TeS2 [R-3m] by HSE06 → calculated direct band gap 0.89 eV, bandgap calculated with spin–orbit coupling (SOC) 0.67 eV, calculated SOC-corrected minimum direct gap 0.78 eV
Na2HfS3 [C2/m] by HSE06 → calculated direct band gap 3.17 eV, bandgap calculated with spin–orbit coupling (SOC) 2.96 eV, calculated SOC-corrected minimum direct gap 3.16 eV
BaCuFeF$_7$ [C2, #5] by HSE06 → calculated direct band gap 4.25 eV
C$_6$H$_{12}$Cl$_6$N$_8$O$_2$P$_6$ [P$\bar{1}$, #2] by HSE06 → calculated direct band gap 5.56 eV, bandgap calculated with spin–orbit coupling (SOC) 5.52 eV
ordered In$_{0.5}$Al$_{0.5}$N [Pmc2$_1$, #26] by HSE06 → calculated direct band gap 2.51 eV, bandgap calculated with spin–orbit coupling (SOC) 2.51 eV [measured: In0.5Al0.5N (alloy, wurtzite, P63mc): optical gap = 2.56 eV (film, sputtered on sapphire, degenerate n-type 10^20-10^21 cm-3, Burstein-Moss shifted)]
Cs$_2$TlZrOF$_5$ [I4mm, #107] by HSE06 → calculated direct band gap 5.60 eV, bandgap calculated with spin–orbit coupling (SOC) 5.11 eV, calculated SOC-corrected minimum direct gap 5.22 eV
BiCrTiO$_6$ [P4$_2$nm, #102] by HSE06 → calculated direct band gap 2.00 eV, bandgap calculated with spin–orbit coupling (SOC) 2.04 eV
Fr$_3$KTe$_2$O$_8$ [P$\bar{3}$m1, #164] by HSE06 → calculated direct band gap 4.73 eV, bandgap calculated with spin–orbit coupling (SOC) 4.62 eV, calculated SOC-corrected minimum direct gap 4.62 eV
MnS$_2$ [R$\bar{3}$m, #166] by HSE06 → calculated direct band gap 1.65 eV
WMoSe$_2$S$_2$ [P$\bar{6}$m2, #187] by HSE06 → calculated direct band gap 1.47 eV, bandgap calculated with spin–orbit coupling (SOC) 1.22 eV, calculated SOC-corrected minimum direct gap 1.32 eV [measured: WMoSe2S2 (alloy, P63/mmc): optical gap = 1.74 eV (nanostructure, UV-Vis absorbance)]
SnV$_5$(PO$_4$)$_6$ [P1, #1] by HSE06 → calculated direct band gap 0.18 eV
C$_{13}$H$_{14}$O$_6$ [P$\bar{1}$, #2] by HSE06 → calculated direct band gap 4.41 eV, bandgap calculated with spin–orbit coupling (SOC) 4.40 eV